First-principles data

Q: What does PBE+D3(BJ) give for Hf2ZrS6 [#12] (+1% biaxial strain in the (001) plane, other dimensions held)?
A: The computed min. direct gap is 1.028 eV.

Task: estimate the RPBE result for La2FeAlO6 [Fm-3m].
Answer: density of states within about 0.2 eV of the Fermi energy 0.462 states/eV per atom, spin polarization near the Fermi level -100 % and largest on-site spin moment 0.870 μ_B

Task: estimate the GGA-PBE result for a two-dimensional (2D) nanosheet of ZrSnS4 (on the lattice of ZrSnSe4).
Answer: E_vac − E_VBM 6.70 eV

Task: estimate the GGA-PBE result for Ba3HfZr2O9 [#65] (on the lattice of Ba3HfTi2O9).
Answer: average nearest-neighbour interatomic distance 2.210 angstrom and avg. NN distance at the Zr site (6 neighbors) 2.049 angstrom

Task: estimate the LDA result for α-Fe.
Answer: density of states within about 0.2 eV of the Fermi energy 0.950 states/eV per atom, mean magnitude of the group velocity on the Fermi surface 4.266 10⁵ m/s, spin polarization near the Fermi level 40.45 %, Voigt–Reuss–Hill shear modulus 115.5 GPa, Young's modulus (Voigt–Reuss–Hill average) 298.7 GPa and elastic stiffness c11 348.4 GPa
Experimentally, it has a shear modulus of 82 GPa (α bcc), a Young's modulus of 211 GPa (electrolytic iron) and a C11 of 242 GPa (bcc α).

Q: What does GGA-PBE give for Mg3P2 [P-3m1] (+1% biaxial strain in the (0001) plane) (remark: doubtful: the cell isn't fully relaxed)?
A: The strain energy E_s is 2.015 meV/atom and the mean in-plane stress σ_∥ (positive = tensile) is 1.462 GPa.

Q: What does AM05 give for MnFeAgGe [#216]?
A: The density of states within about 0.2 eV of the Fermi energy is 0.650 states/eV per atom, the mean magnitude of the group velocity on the Fermi surface is 4.102 10⁵ m/s, the spin polarization near the Fermi level is -14.47 % and the largest on-site spin moment is 3.233 μ_B.

Q: What does GGA-PBE give for LiMg6InO8 [#123] (+1.5% biaxial strain in the (110) plane)?
A: The electron effective mass is 0.36 mₑ.

Task: estimate the PET-OMat-S (machine-learned potential) result for B2 NiMn [#221].
Answer: mean atomic volume 12.4 Å3/atom
Experimentally, it has a volume of 13.23 Å³/atom (diffraction).

Q: What does r²SCAN give for rutile FeF2 (-1% biaxial strain in the (001) plane)?
A: The computed min. direct gap is 1.275 eV.

Q: What does PET-OMat-S (machine-learned potential) give for NaSb3O9 [#191] (+2% biaxial strain in the (0001) plane)?
A: The strain energy E_s is 11.98 meV/atom and the mean in-plane stress σ_∥ (positive = tensile) is 6.191 GPa.

Task: estimate the GGA-PBEsol result for Ta2NbMoC4 [C2/m] (-0.75% biaxial strain in the (100) plane).
Answer: maximum distance from Mo to its first-shell neighbors 2.213 angstrom and ε_zz (z normal to the (100) plane) 0.609 %